Within DFT-PBE, alpha-quartz SiO2 (P3221) is found to have a volume of 13 Å³ per atom. When it is measured, the volume is 12.58 Å³/atom (298 K, diffraction).